## PbBiO$_{2}$Cl in Cmcm, #63
HSEsol results
theoretical energy gap: 2.98 eV
measured: optical gap = 2.45 eV (at an unstated temperature, by diffuse reflectance, on a powder)

## Hf3SrBaS8 in #8
M08-HX results
theoretical energy gap: 4.90 eV

## NaCuAl2O4 in R-3m, 1 + 1 superlattice
HSE06 results
theoretical energy gap: 3.25 eV

## AuZn2Al6 in P-62m, on the lattice of NiZn2Al6
r2SCAN results
theoretical energy gap: 0.00 eV

## Nb$_{6}$InBi in Pm$\bar{3}$, #200
r²SCAN+SOC results
theoretical energy gap: 0.00 eV

## WMoC$_{2}$ in Amm2, #38
HSE06 results
theoretical energy gap: 0.00 eV
measured: WMoC2 (hexagonal, P-6m2): band gap = 0 eV (a metal, no gap)

## ZrAuIn in F-43m, -2.25% biaxial strain in the (111) plane
PBEsol results
theoretical energy gap: 0.37 eV

## tetragonal rutile tin dioxide
rSCAN results
theoretical energy gap: 1.73 eV
measured: band gap = 3.5 eV (rutile)

## LaYCN$_{2}$O$_{2}$ in P3m1, #156, at 5 GPa
evGW0@PBEsol results
theoretical energy gap: 5.53 eV

## CaAuAl in P4/nmm
WC results
theoretical energy gap: 0.00 eV

## antifluorite magnesium silicide, +1.5% biaxial strain in the (110) plane
r2SCAN results
theoretical energy gap: 0.38 eV
measured: unstrained Mg2Si (cubic, Fm-3m): band gap = 0.77 eV

## BiSF in P6$_{3}$mc, #186
HSE06 results
theoretical energy gap: 2.37 eV

## nitrogen (N) in P6$_{3}$/mmc, #194, at 0.5 GPa
rev-vdW-DF2 results
theoretical energy gap: 6.62 eV
measured: N2 (Pa-3): optical gap = 8.5 eV (film, 6 K, VUV absorption)

## MoNiRu in P$\bar{6}$m2, #187
HSE06 results
theoretical energy gap: 0.00 eV

## potassium tellurate (K$_{2}$TeO$_{4}$) in I4/mmm, #139
HISS results
theoretical energy gap: 4.00 eV

## TiSnS2Se2 in C2
optB86b-vdW results
theoretical energy gap: 0.60 eV